Simulation summary

When La2Pt2In(100) surface [P4/mbm] (11.8 Å film) is calculated with r2SCAN, the theoretical E_gap is 0.00 eV.
We ran evGW0@r2SCAN on half-Heusler TiNiGe [F-43m] and found that its theoretical E_gap is 1.14 eV.
When Hf3Ni2Si4 [C2/m] is calculated with HSE06, the theoretical E_gap is 0.00 eV.
We ran HSE12s on NaBeP(11-20) surface [P-6m2] (9.1 Å film) and found that its theoretical E_gap is 1.11 eV.
We ran HSE06 on Ni2AgSn4(0001) surface [R-3m] (8.8 Å film) and found that its theoretical E_gap is 0.00 eV.
We ran HSE06 on Ca2Mg3Ir [P63/mmc] and found that its theoretical E_gap is 0.00 eV.
When InBi [Pmmn] is calculated with LDA, the theoretical E_gap is 0.00 eV.
When USi3 [Pm-3m] is calculated with HSEsol, the theoretical E_gap is 0.00 eV. Measurements on it find a band gap of 0 eV (a metal, no gap).
When Fe3RhCo2 [P4/mmm] is calculated with HISS, the theoretical E_gap is 0.00 eV.
We ran PBEsol on a (001) slab of Ti2Rh3 (about 8 Å thick, with Ir for the outermost Rh) and found that its theoretical E_gap is 0.00 eV.
When HfCoSi(100) surface [P4/nmm] (5.5 Å film) is calculated with LDA, the theoretical E_gap is 0.00 eV.
We ran HSE06+D3 on an ultrathin sheet of Sb2S3 [P21/c] (4 layers) and found that its theoretical E_gap is 2.54 eV. As measured, bulk Sb2S3 (orthorhombic, Pnma) has a band gap of 1.7 eV (300 K).
We ran HISS on Ti4NiZn(101) surface [P4/mmm] (11.4 Å film) and found that its theoretical E_gap is 0.00 eV.
We ran HSE06 on BaPb2F5I [P4/nmm] and found that its theoretical E_gap is 3.99 eV.
We ran HSE06 on MoIr(110) surface [P4/mmm] (5.8 Å film) and found that its theoretical E_gap is 0.00 eV. Experiment gives bulk MoIr (Pmma) a band gap of 0 eV (a metal, no gap).
When HfTiBi(001) surface [Pnma] (9.1 Å film) is calculated with r2SCAN, the theoretical E_gap is 0.00 eV.
We ran LC-ωPBE on RuSbS [P21] and found that its theoretical E_gap is 6.14 eV.
We ran PBEsol+DMFT on the (100) surface of Sr2NiO3Cl [P4/nmm] (7.6 Å film) and found that its theoretical E_gap is 0.00 eV.
We ran TM on Sc6As4SeS [C2] and found that its theoretical E_gap is 0.00 eV.
When the (11-20) surface of Cd3Hg2SeTe4 [R3m] (4.5 Å film) is calculated with r2SCAN, the theoretical E_gap is 1.98 eV.
When Cs6TeSO8F2 [F-43m] is calculated with HSE06, the theoretical E_gap is 4.16 eV.
We ran HSE06 on TiPd3(100) surface [I4/mmm] (3.9 Å film) and found that its theoretical E_gap is 0.00 eV.
We ran evGW@r2SCAN on InAlAsSb [P3m1] and found that its theoretical E_gap is 0.70 eV.
When Sc2Zr3Ti3P4 [Pmm2] is calculated with PBEsol, the theoretical E_gap is 0.00 eV.